DFT results

Compound, Symmetry, Case, Functional, Remark, Result, experiment
3R-LaCuO2, -, -, revPBE, -, maximum phonon frequency at Γ with the non-analytical term correction 648 cm^-1, -
K2AgIn3Se6, "C2/c, no. 15", structure relaxed with r2SCAN+rVV10, HISS, -, calculated minimum direct band gap 2.49 eV, -
rock-salt RbBr, Fm-3m, -, r2SCAN0, "of the electrons alone, at long wavelengths", n 1.53; n_max − n_min 0.000, refractive index = 1.523 (extrapolated to infinite wavelength)
NaOsO3, "Pnma, no. 62", -, LAK, -, unit-cell parameter a 5.411 angstrom; lattice parameter b 7.596 angstrom; cell length c 5.336 angstrom, "a = 5.383, b = 7.576, c = 5.324 Å (powder, X-ray diffraction at ambient conditions, on the paper's own axes)"
rocksalt LiF, -, -, PBE0, -, low-frequency dielectric constant 9.9, "static permittivity = 9 (298 K, dc)"
cubic double perovskite Ba2YTaO6, -, -, HSE06+D3, -, formation energy -3.40 eV per atom, -
orthorhombic LuFeO3, -, -, r2SCAN meta-GGA, -, unit-cell parameter a 5.552 angstrom; lattice parameter b 7.560 angstrom; cell length c 5.187 angstrom, "a = 5.215, b = 5.554, c = 7.564 Å (orthorhombic perovskite, Pbnm setting, powder XRD, on the paper's own axes)"
CaC2-type CeC2, -, -, SCAN, -, unit-cell parameter a 3.787 angstrom; cell length c 6.352 angstrom, "a = 3.875, c = 6.477 Å (CaC2 type, 5 K, neutron diffraction)"
hcp Tm, "P63/mmc, no. 194", -, optB86b-vdW, -, unit-cell parameter a 3.515 angstrom; cell length c 5.457 angstrom, "a = 3.538, c = 5.555 Å (hcp)"
URu2Si2, "I4/mmm, no. 139", -, rVV10, -, unit-cell parameter a 4.188 angstrom; cell length c 9.626 angstrom, "a = 4.13, c = 9.57 Å"
C40 NbSi2, "P6222, no. 180", -, r2SCAN-L, -, unit-cell parameter a 4.806 angstrom; cell length c 6.578 angstrom, "a = 4.785, c = 6.576 Å (CrSi2 type (C40), X-ray diffraction)"
Pb4(BO3)2(SO4), P21/c, -, MS2, -, formation energy -1.64 eV per atom, -
C14 ZrAl2, P63/mmc, -, r2SCANh, -, volume 17.5 Å³/atom, -
antifluorite Be2B, -, -, "PET-OMAD, Reuss's bound at 300 K, on a structure that the potential relaxed and DFT didn't", -, bulk modulus K 140 GPa, "bulk modulus = 126 GPa (ceramic, ultrasonic velocity)"
AlB2-type UB2, -, -, vdW-DF2, -, volume 12.0 Å³/atom, volume = 11.28 Å³/atom (diffraction)
BaNd2Ti3O10, P21/m, -, DFT-LDA, it relaxed far from the starting structure, "unit-cell parameter a 7.598 angstrom; lattice parameter b 7.509 angstrom; cell length c 14.162 angstrom; ∠(a, c) 97.53 °", -
spinel CdCr2S4, -, -, r2SCAN+D3, D3 may have made this false, calculated band gap 1.26 eV, "optical gap = 1.6 eV (spinel, 300 K, approximate)"
Ca3Cr2Si3O12, Ia-3d, -, r2SCAN+U, in its own antiferromagnetic order, total magnetic moment per atom 0.00 μ_B/atom, -
RTA (RbTiO(AsO4)), -, -, BLYP, "of the electrons alone, at long wavelengths", n 1.93; n_max − n_min 0.0863, "refractive index = 1.9184 (at 633 nm, greatest principal value), size of the birefringence = 0.0782 (at 1064 nm)"
L21 Cu2MnIn, -, -, vdW-DF-cx, -, spin magnetic moment μ_S on the manganese atom 3.55 μB, -
chalcopyrite LiInTe2, "I-42d, no. 122", -, RPBE, -, calculated band gap 1.39 eV, "band gap = 1.5 eV (tetragonal, direct)"
rocksalt NiO, -, -, "r2SCAN+U, at 300 K with vibrations", -, volume 9.3 Å³/atom, volume = 9.08 Å³/atom (diffraction)
B19 TiPd, Pmma, -, "BEEF-vdW, with its ensemble's spread", -, formation energy -0.49 eV per atom, -
ErPO4, "I41/amd, no. 141", -, BEEF-vdW, -, unit-cell parameter a 6.931 angstrom; cell length c 6.030 angstrom, "a = 6.851, c = 5.997 Å (xenotime, single crystal, single-crystal X-ray diffraction)"
Cs2NaBiCl6, Fm-3m, -, MS2, -, formation energy -1.74 eV per atom, -
iron pyrite (FeS2), -, r2SCAN-optimized structure, B3LYP, -, calculated minimum direct band gap 2.64 eV, -
CdSiP2 chalcopyrite, -, -, BLYP, -, longitudinal elastic wave velocity 5.60 km s⁻¹; speed of sound (shear) 3.25 km s⁻¹; Debye temperature θ_D 376 K, Debye temperature = 282 K (chalcopyrite)
Eu3S4, "I-43d, no. 220", -, optB86b-vdW, -, calculated band gap 0.00 eV, "optical gap = 1.7 eV (Th3P4 type, optical absorption edge)"
andradite (Ca3Fe2Si3O12), -, -, revPBE, -, unit-cell parameter a 12.287 angstrom, "a = 12.048 Å (andradite, synthetic end member)"
Na2Be4(B2O5)(BO3)2, "P1, no. 1", -, optB86b-vdW, -, "unit-cell parameter a 8.891 angstrom; lattice parameter b 12.733 angstrom; cell length c 15.314 angstrom; unit-cell parameter α 89.98 °; ∠(a, c) 89.99 °; γ 69.46 °", -
chalcopyrite TlCuSe2, -, -, DFT (PBEsol), -, formation energy -0.20 eV per atom, "formation enthalpy = -98 kJ/mol (at 298 K, by electromotive force measurements)"
rocksalt SmTe, -, valence configuration includes 4f, DFT (PBEsol), -, orientation-averaged shear modulus G 26.3 GPa; polycrystalline elastic modulus E 65.4 GPa; polycrystalline Poisson's ratio ν 0.241; elastic tensor component C11 120 GPa; elastic tensor component C12 3.0 GPa; elastic tensor component C13 3.0 GPa, -